YFe4Si2 (P42/mnm): calculated and measured properties

Lattice constant a. Calculations give 6.999 Å with GGA-PBEsol. In the lab it is 7.179 Å (polycrystal, 100 K, neutron powder diffraction).

Lattice constant c. Calculations give 3.685 Å with GGA-PBEsol. In the lab it is 3.777 Å (polycrystal, 100 K, neutron powder diffraction).